Hf2CdN in P6_3/mmc, (10-11) surface plane by r²SCAN => E_surf 1.78 J/m^2
chalcopyrite ZnSiP2 by r²SCAN => B0 94 GPa [expt.: bulk modulus = 97.5 GPa (powder)]
monoclinic Dy2O3 in C2/m by r²SCAN => ΔHf -3.88 eV atom⁻¹ [expt.: Dy2O3 (C-type, Ia-3): formation enthalpy = -1863 kJ/mol (298.15 K)]
Lu2W3O12 in Pbcn, interstitial Li by r²SCAN => binding energy of a single interstitial Li atom 0.53 eV, voltage on addition of one Li atom 0.53 V, effective volume of one added lithium atom -29.2 Å³, net cell magnetic moment change ΔM for one added Li atom 1 μ_B
Ca7CdNb16O32 in Cm by r2SCANh => calculated VBM–CBM gap 1.62 eV
AgSbSe in Pnma by r2SCAN+rVV10 => volume per atom 28.9 Å³/atom
La3GaO6 in Cmc21 by HSE => calculated VBM–CBM gap 5.51 eV
Ra3La4O9 in Cc by HSE => bulk modulus K at the HSE06 level 57 GPa, G_HSE06 31 GPa, HSE06 Young's modulus 79 GPa
Mg4Al3Cr4SbS16 in P2/m, (110) surface plane by r²SCAN => E_surf 0.64 J/m^2
BaGaF5 in P2_12_12_1 by HSE => calculated VBM–CBM gap 8.61 eV
Pr2Sn2O7 in Fd-3m by HSE (remark: 4f levels left out) => calculated VBM–CBM gap 4.46 eV
NbRe in Cmmm by GGA-PBEsol => modulus of rigidity (G) 126 GPa, elastic modulus 330 GPa
CaInO2Cl in C2/m by r2SCAN+rVV10 => ΔHf -2.43 eV atom⁻¹
Zr27Ti26WC54 in P-1 by r²SCAN => volume per atom 11.6 Å³/atom
stannite Cu2HgSnSe4 in I-42m, neutral V_Cu by r2SCAN+rVV10 => vacancy-induced change in total magnetic moment 0.00 μ_B
ZnV3O(PO4)3 in P2_1 by r2SCAN+U (remark: the magnetic order is undecided) => total magnetic moment per atom 0.30 μB/atom
NiAsO3 in P1 by r²SCAN => B0 101 GPa
TiAl2 in P63/mmc by r²SCAN => ΔHf -0.39 eV atom⁻¹
Mg16Sn15SiP32 in I-4 by r2SCANh => ΔHf -0.43 eV atom⁻¹
Ca4HfN4 in P-1 by r²SCAN => volumetric mass density 4.34 g/cc, formation energy ΔEcp relative to the most competing phases -16 meV/atom, atomization energy per atom 5.11 eV atom⁻¹
AgGaTeS in Cc, Bi_S by r2SCAN+rVV10, against HSE06's band edges => donor level below the CBM 1.29 eV, acceptor level above the VBM 1.01 eV, deepest defect level measured from the nearest band edge 0.62 eV
Hf24GeSi7O64 in P-42m by HSE => calculated VBM–CBM gap 6.31 eV
Na2ZnV2O7 in P-42_1m by r²SCAN => elongation of the Wulff shape 1, flatness of the Wulff polyhedron 2.21, average surface energy of the equilibrium crystal shape 0.45 J/m^2, nanoparticle formation energy (size 5 nm) -2.288 eV atom⁻¹
AgZn2GaS4 in I-42m by G0W0 from r2SCAN (with r2SCAN's spin-orbit coupling added) => calculated G0W0+SOC direct band gap 2.92 eV, calculated offset of the smallest direct gap above the band gap in G0W0 with SOC 0.00 eV
Lu6Cu23 in Fm-3m by r²SCAN => total magnetic moment per atom 0.00 μB/atom
YAP (YAlO3), (001) surface plane by r²SCAN => E_surf 1.81 J/m^2
BiSbTe3 in P2/m by r2SCAN+rVV10 => B0 30 GPa
Ta2VO6 in P42/mnm by GGA-PBEsol => total magnetic moment per atom 0.00 μB/atom
Pd6Ag3Te in P2_1/m, B_i by r²SCAN => binding energy of a single interstitial B atom 0.40 eV, effective volume of one added boron atom 9.6 Å³, net cell magnetic moment change ΔM for one added B atom 0.00 μ_B
BaAg2S2 in P-3m1 by HSE => calculated VBM–CBM gap 2.00 eV
Ti5Pd in Cmmm by r²SCAN => volumetric mass density 5.76 g/cc, formation energy ΔEcp relative to the most competing phases 48 meV/atom, atomization energy per atom 4.77 eV atom⁻¹, total DOS at the Fermi energy 0.94 per eV per atom
HfZr2N2 in Immm by HSE => calculated VBM–CBM gap 0.00 eV